At the r2SCAN level, PdIn6Sn2 (Amm2, no. 38) shows a V/N of 24.9 Å³ per atom. At the r2SCAN level, CaPtGe2 (Cmcm, no. 63) shows a V/N of 20.4 Å³ per atom. At the r2SCAN level, NaTlCeF6 (P-31c, no. 163) shows a V/N of 19.9 Å³ per atom. According to r²SCAN+rVV10, MoO2F2 (Pmc21, no. 26) has a V/N of 19.6 Å³ per atom. According to r2SCAN, NaPtUSe3 (Cmcm, no. 63) has a V/N of 24.2 Å³ per atom. At the r²SCAN+rVV10 level, NiCrSe2 (P21/c, no. 14) shows a V/N of 19.0 Å³ per atom. At the r2SCAN level, Sc8P3Te3S (R-3m, no. 166) shows a V/N of 22.4 Å³ per atom. At the r²SCAN+U level, Ca3Fe3(AsO4)4 (P21/c, no. 14) shows a V/N of 13.7 Å³ per atom. According to r2SCAN, Ni2PtGe4 (R-3m, no. 166) has a V/N of 15.3 Å³ per atom. At the r²SCAN+rVV10 level, PdRuCl6 (C2/m) shows a V/N of 23.4 Å³ per atom. At the r2SCAN level, Ag2UO2F4 (C2/m, no. 12) shows a V/N of 14.1 Å³ per atom. According to r2SCAN, BaPt2Al9 (I41/amd) has a V/N of 17.7 Å³ per atom. At the r2SCAN level, Co2CrS4 (Imma, no. 74) shows a V/N of 16.2 Å³ per atom. According to r²SCAN+rVV10, Cs2LaGdS4 (P-3m1) has a V/N of 30.7 Å³ per atom. According to r2SCAN, Cs2RbIrO6 (Fm-3m, no. 225) has a V/N of 19.3 Å³ per atom. At the r2SCAN level, CaTeO3 (Pnma, no. 62) shows a V/N of 15.1 Å³ per atom. Experiment gives CaTeO3 (P-1) a volume of 16.41 Å³/atom (200 K, diffraction). According to r2SCAN, ThNbC2 (Pnma, no. 62) has a V/N of 15.1 Å³ per atom. At the r²SCAN+rVV10 level, Ni2SbTe (P-3m1, no. 164) shows a V/N of 19.0 Å³ per atom. At the r2SCAN level, Gd2Be2GeO7 (P-421m) shows a V/N of 11.2 Å³ per atom. In experiments on it, the volume is 11.29 Å³/atom (diffraction). At the r2SCAN level, YCuSc4S8 (R3m, no. 160) shows a V/N of 21.8 Å³ per atom. At the r2SCAN level, Cu2Au3Al (Cmmm, no. 65) shows a V/N of 14.9 Å³ per atom. At the r2SCAN level, SrCa4S5 (C2/m, no. 12) shows a V/N of 24.0 Å³ per atom. At the r2SCAN level, Ta4NbV (C2/m, no. 12) shows a V/N of 17.4 Å³ per atom. At the r2SCAN level, PbMgSi2O6 (C2/c) shows a V/N of 11.8 Å³ per atom. According to r²SCAN+rVV10, SrPtBi2 (Cmmm) has a V/N of 29.2 Å³ per atom. According to r2SCAN, La3Pd2B2N3 (I4/mmm, no. 139) has a V/N of 15.3 Å³ per atom. According to r²SCAN+rVV10, C28H30N4O14S2 (P-1) has a V/N of 9.3 Å³ per atom. At the r²SCAN+U level, Li2UMoO6 (P1, no. 1) shows a V/N of 11.4 Å³ per atom. According to r2SCAN, La4MgZn3 (Pmmm, no. 47) has a V/N of 27.5 Å³ per atom. At the r2SCAN level, TaNb4W3 (Pmna, no. 53) shows a V/N of 17.1 Å³ per atom. At the r²SCAN+rVV10 level, HgIn2Se3S (P1, no. 1) shows a V/N of 27.8 Å³ per atom. At the r²SCAN+rVV10 level, K2Hf2S5 (C2/c, no. 15) shows a V/N of 25.8 Å³ per atom.